Computed values

| formula | space group | case | theory | remark | top optical phonon [cm⁻¹] | measured |
|---|---|---|---|---|---|---|
| CdScS2Cl | P2/m | - | DFT-LDA | without LO-TO splitting | 351 | - |
| rock salt ScN | - | - | GGA-PBE | without LO-TO splitting | 289 | ScN (Fm-3m): highest zone-centre phonon 340.7 cm⁻¹ (film, spectroscopic ellipsometry) |
| Cd2SSe | P6_3mc | on the lattice of Hg2SSe | Stillinger-Weber (force field) | without LO-TO splitting | 359 | - |
| zinc blende SiC | - | +1% uniaxial strain along [001] | GGA-PBE | without LO-TO splitting | 772 | unstrained SiC (3C (zinc blende), F-43m): highest zone-centre phonon 797.5 cm⁻¹ (292 K, FTIR reflectance) |